compound & space group & system & method & remark & result & experiment \\
\hline
Ge$_2$SbAsTe$_5$ & P3m1, no. 156 & -0.8% uniaxial deformation along [1$\bar{1}$00] & HSE06@PBE & doubtful: the step to a band edge, which was taken from another method's bands, may not hold here & theoretical E$_g$ (direct) 0.403 eV & - \\
GaAl$_3$PSb$_2$As & Pm, no. 6 & - & DFT (PBEsol) & - & mean atomic volume 25.0 Å³ per atom & - \\
cubic BaSnO3 & Pm-3m & - & GW (G0W0@PBE) & - & theoretical bandgap energy 2.31 eV & band gap 3.1 eV (perovskite) \\
As (arsenic) & Pm$\bar{3}$m, no. 221 & - & DFT (PBE) & - & calculated density 6.092 g/cm^3; mean distance to the closest neighbouring atom 2.733 Å; unit-cell edge length a 2.733 Å; mean bond length between the As site and its 6 nearest neighbours 2.733 Å & As (trigonal, R-3m): density 5.7 g/cm³ (native mineral) \\
GeSb2Se4 & R-3m & - & vdW-DF-C09 & - & energy difference ΔE with respect to the I$\bar{4}$m2 phase 94.05 meV atom⁻¹ & - \\
SrPbZr$_2$O$_6$ & I$\bar{4}$2m, no. 121 & (001)-plane biaxial strain: -1.5% & DFT (PBEsol) & - & theoretical bandgap energy 3.37 eV & - \\
MgZn$_2$S$_3$ & Cm, no. 8 & Cm ordering & HSEsol & doubtful: it includes the strain energy of another functional's geometry & ΔE vs. Imm2 order 3.408 meV atom⁻¹ & - \\
S (sulphur) & P3$_2$21, no. 154 & 4.5 GPa & PBE+D3(BJ) & without LO-TO splitting & maximum zone-center phonon frequency (no LO-TO splitting) 424 1/cm & S (Fddd) at ambient pressure: highest zone-centre phonon 476.8 cm⁻¹ (vibrational spectroscopy below 20 K) \\
AuGaSeTe & P-3m1 & - & PBE+D3(BJ) & - & D(E) averaged from about 0.2 eV below to about 0.2 eV above E$_F$ 0.626 states/eV per atom & - \\
Cd$_3$Zn$_2$S$_4$Se & R3m, no. 160 & - & revPBE+D3(BJ) & - & mean atomic volume 23.2 Å³ per atom & - \\
CuCo$_2$O$_4$ (copper cobaltite) & R3m, no. 160 & +3% uniaxial deformation along [0001] & DFT (PBEsol) & - & mean atomic volume 9.4 Å³ per atom & - \\
ScB$_3$N$_4$ & Pm, no. 6 & - & rev-vdW-DF2 & - & mean bond length between the Sc site and its 4 nearest neighbours 2.104 Å & - \\